Calculated properties

We ran r2SCAN meta-GGA on MnSe (P63/mmc) (spins parallel) (remark: doubtful: it relaxed to a cell whose proportions differ from the given one's by over 8%) and found that its volume per atom is 20.6 Å^3/atom. Measurements on MnSe (P63mc) find a volume of 24.70 Å³/atom (diffraction).
We ran PET-OMat-S (machine-learned potential) on Nb6IrCo (I4/mmm) and found that its second-order elastic constant C44 is 51.75 GPa, its Poisson's ratio (Hill) is 0.375, its longitudinal sound velocity vl (polycrystalline) is 5.095 km/s, its polycrystalline shear wave velocity is 2.277 km/s and its elastic Debye temperature θD is 297.4 K.
When B11 TiCu ([001]–[100] shear strain: +0.75%) is calculated with DFT-LDA, the density of electronic states g(E) within roughly 0.2 eV on either side of the Fermi level is 0.583 states/eV per atom, the mean magnitude of the group velocity on the Fermi surface is 4.045 10⁵ m/s, the strain energy per atom is 0.240 meV/atom and the shearing stress is 0.754 GPa.
We ran PET-OMat-S (machine-learned potential) on FeCoZn (P63/mmc) and found that its VRH shear modulus G is 39.10 GPa, its Hill Young's modulus EH is 108.2 GPa, its second-order elastic constant C11 is 255.0 GPa, its second-order elastic constant C12 is 156.5 GPa, its second-order elastic constant C13 is 60.79 GPa and its second-order elastic constant C33 is 330.2 GPa.
When CH7Ga3O (P-1, No. 2) ((010) biaxial strain, ε = -1.2%) is calculated with HSE06+D3(BJ) (remark: doubtful), the directionally averaged hole effective mass (harmonic mean) is 1.002 m0.
When TaSiC2 (P-4m2, No. 115) is calculated with HSE06 hybrid DFT, the calculated Eg is 0.00 eV.
We ran GGA-PBEsol on CoPtPd2 (Pmm2, No. 25) and found that its net magnetic moment μ is 0.74 μ_B/atom.
We ran DFT-LDA on In3Al4P4As3 (R3m, No. 160) (remark: doubtful: it includes the strain energy of another functional's geometry) and found that its ΔHf is -0.37 eV/atom.
We ran PET-MAD-S 1.6 (machine-learned potential) on Zr3Nb2C4 (C2/m) and found that its VRH shear modulus G is 137.3 GPa, its Hill Young's modulus EH is 332.8 GPa, its Poisson's ratio (Hill) is 0.212, its longitudinal sound velocity vl (polycrystalline) is 7.397 km/s, its polycrystalline shear wave velocity is 4.471 km/s and its elastic Debye temperature θD is 615.9 K.
When ordered AlAs0.5Sb0.5 (Aem2, No. 39) (same cell size and shape as Ga2AsSb) is calculated with GGA-PBEsol, the calculated Eg is 0.91 eV.
We ran r2SCAN meta-GGA on Sr5LaN4 (C2/m, No. 12) ((100) biaxial strain, ε = -0.5%) and found that its largest Sr–ligand distance in the first coordination shell is 2.782 Å.
When V5Si (Cmmm, No. 65) (ε_biax = +2% in the (001) plane, all other strains zero) is calculated with GGA-PBEsol, the density of electronic states g(E) within roughly 0.2 eV on either side of the Fermi level is 0.973 states/eV per atom, the strain energy per atom is 13.41 meV/atom and the average in-plane stress (tensile positive) is 8.431 GPa.